First-principles data

Crystal, Space group, System, Method, Volume [Å³/atom], observed
graphite (C), P63/mmc, -, GFN1-xTB (tight binding), 8.5, volume = 8.82 Å³/atom (diffraction)
zincblende zinc telluride, -, -1.5% (110) biaxial strain, MACE-MPA-0 (machine-learned potential), 29.3, unstrained ZnTe (F-43m): volume = 28.08 Å³/atom (diffraction)